DFT results

Ba2Os2Cu4As3P2 (space group I4/mmm) by r²SCAN => magnetization M 0.00 Bohr magnetons per atom
TiS$_{3}$(001) (space group P2$_{1}$/m) by r2SCAN+rVV10 => ionization potential (IP) 5.60 eV
WTaNaS4 (space group Pmmn) by r²SCAN => magnetization M 0.00 Bohr magnetons per atom
Cu$_{2}$MoO$_{4}$ (space group Cmc2$_{1}$) by r2SCAN+U => ρ 5.19 g/cc, formation energy ΔE$_{cp}$ relative to the most competing phases 30 meV per atom
CaY$_{7}$Ge$_{8}$Te$_{24}$ (space group R3) by r2SCAN+rVV10 => shear modulus 13 GPa, E 34 GPa
TlSr$_{2}$RuO$_{6}$ (space group P2$_{1}$/c) by r²SCAN => V/N 13.6 A^3/atom
Al$_{3}$PSe$_{3}$ (space group Cmc2$_{1}$) by r²SCAN => computed bandgap energy 2.20 eV
Na$_{4}$MgCl$_{6}$ (space group R$\bar{3}$c) by r²SCAN => ρ 2.20 g/cc, formation energy ΔE$_{cp}$ relative to the most competing phases 60 meV per atom, cohesive energy E$_{c}$ 3.32 eV atom⁻¹
Y2ScIrW2O12 (space group P21) by r²SCAN => shear modulus 82 GPa, E 213 GPa
NbO-type MoN(310) by r²SCAN => electron work function 4.04 eV; vs measured: MoN (phase not stated): work function 5.33 eV (capacitor top electrode material)
Li3InV2O8 (space group P1) by r²SCAN => magnetization M 0.00 Bohr magnetons per atom
AcRu$_{2}$Ge$_{2}$ (space group I4/mmm), pair: Ge Ru by PET-MAD, in a cluster expansion on structures that the potential relaxed and DFT didn't => antisite concentration at 1000 K from a cluster expansion fitted to a machine-learned potential 0.0 %, E$_{ord}$ (MLIP-CE) 389 meV per atom
Ni(OH)2 (space group P-3m1) by r2SCAN+U+rVV10 => maximum magnetic moment on an individual atom 1.72 μ_B, saturation magnetization 0.00 T, ferromagnetic stabilization energy relative to the lowest competing magnetic order -1 meV per magnetic atom; vs measured: ordered moment 2 μB (beta, brucite type, powder, for Ni, neutron diffraction)
CsRbNi15In13Sb4 (space group R3m) by r2SCAN+rVV10 => V/N 19.3 A^3/atom
Ti$_{13}$S$_{24}$ (space group P$\bar{1}$) by r²SCAN => shear modulus 36 GPa, E 85 GPa
Pb6S5 (space group C2/m), (010) surface by r2SCAN+rVV10 => surface energy per unit area 0.37 J/m^2